| crystal | symmetry | method | volume [Å³/atom] | expt. |
|---|---|---|---|---|
| sodium yttrium sulfide | R-3m | PBEsol | 22.1 | volume = 22.49 Å³/atom (302 K, diffraction) |